First-principles data

Crystal, Symmetry, experimental value, Method, Result
EuAgP (europium silver phosphide), "P63/mmc, No. 194", -, r2SCAN, magnetic moment 2.33 μB per atom
SrGeN2, "I-42d, No. 122", -, r2SCAN, density 5.45 g/cm³; energy above competing phases 23 meV/atom; cohesive energy 4.52 eV/atom
Cr2V5O8, C2/m, -, r2SCAN+U, largest atomic moment 2.38 μB; magnetisation 0.22 T; lead of parallel spins over the best other order -208 meV per magnetic atom
Cs3Sn3SiCl13, R3, -, HSEsol, formation energy -1.46 eV per atom
AlSbOF4, "Cc, No. 9", -, HSE06, calculated band gap 4.59 eV
LuNiAs (lutetium nickel arsenide), "P63/mmc, No. 194", -, r2SCAN, density 9.95 g/cm³; energy above competing phases 51 meV/atom; cohesive energy 5.03 eV/atom; states at Fermi level 0.38 per eV per atom
ScF3 (scandium fluoride), "Pnma, No. 62", "ScF3 (Pm-3m): bulk modulus = 60 GPa (powder, high-pressure diffraction in silicone oil)", r2SCAN, bulk modulus 94 GPa
Cs3Zn2F7 (cesium zinc fluoride), "I4/mmm, No. 139", -, r2SCAN+rVV10, magnetic moment 0.00 μB per atom
Cr2O3F, "Pc, No. 7", -, r2SCAN+U, largest atomic moment 2.18 μB; magnetisation 0.97 T; size of the spin polarisation at Fermi level 100 %; lead of parallel spins over the best other order 33 meV per magnetic atom
Tl4PbSe4 (thallium lead selenide), "P21/c, No. 14", -, r2SCAN+rVV10, magnetic moment 0.00 μB per atom
ordered HfSe0.5S1.5, "P3m1, No. 156", -, LDA, volume 21.4 Å³ per atom
LaNiAcO4 (lanthanum nickel actinium oxide), "I4mm, No. 107", -, r2SCAN+U, volume 14.1 Å³ per atom
Mg2Si (magnesium silicide), "P31m, No. 157", Mg2Si (Fm-3m): volume = 21.22 Å³/atom (diffraction), PBE, volume 18.9 Å³ per atom
Ra2ScNbO6 (radium scandium niobium oxide), "R-3m, No. 166", -, r2SCAN, calculated least direct gap 2.92 eV
Sc2OCl, P3m1, -, r2SCAN+rVV10, volume 16.3 Å³ per atom
ThPrSbSe, "R3m, No. 160", -, r2SCAN+rVV10, bulk modulus 82 GPa
CrTa2O6, P21/c, volume = 11.64 Å³/atom (diffraction), r2SCAN+U, volume 11.6 Å³ per atom
Sc-Au compound ScAu4, "I4/m, No. 87", -, PBE, magnetic moment 0.00 μB per atom
Ta2MoN3 (tantalum molybdenum nitride), "P63/mmc, No. 194", -, PBE, magnetic moment 0.00 μB per atom
NbS2Br2, "P-1, No. 2", -, r2SCAN+rVV10, calculated band gap 1.69 eV
Co2O5P, "C2/c, No. 15", -, r2SCAN+rVV10, density 4.48 g/cm³; cohesive energy 5.28 eV/atom
B2CN2, "R3m, No. 160", -, r2SCAN, volume 5.9 Å³ per atom
Gd-Pt-Ag compound GdPtAg, "Pnma, No. 62", -, r2SCAN, volume 20.9 Å³ per atom
TlAuF4 (thallium gold fluoride), "Immm, No. 71", -, r2SCAN, formation energy -1.55 eV per atom
K2NiF4-type TiEu2O4, -, -, r2SCAN+rVV10, largest atomic moment 6.55 μB; magnetisation 1.76 T; size of the spin polarisation at Fermi level 87 %; lead of parallel spins over the best other order 7 meV per magnetic atom
AlHfTaO6 (aluminum hafnium tantalum oxide), "P-31c, No. 163", -, PBE, calculated band gap 3.53 eV
NaZn4Sb3 (sodium zinc antimonide), "R-3m, No. 166", -, PBE, calculated band gap 0.00 eV
Na3Cu2SbO6, C2/m, -, r2SCAN, magnetic moment 0.00 μB per atom
Mn2O4H, "P21/m, No. 11", -, r2SCAN+rVV10, formation energy -1.87 eV per atom
NaIr3O4 (sodium iridium oxide), "Pm-3n, No. 223", -, PBE, density 11.92 g/cm³; cohesive energy 5.10 eV/atom; states at Fermi level 1.12 per eV per atom
Na2Tl4SCl4, P4/mnc, -, r2SCAN+rVV10, density 5.85 g/cm³; energy above competing phases 112 meV/atom; cohesive energy 3.05 eV/atom
LaTiNbO6 (lanthanum titanium niobium oxide), "C2, No. 5", -, HSE06, calculated least direct gap 5.00 eV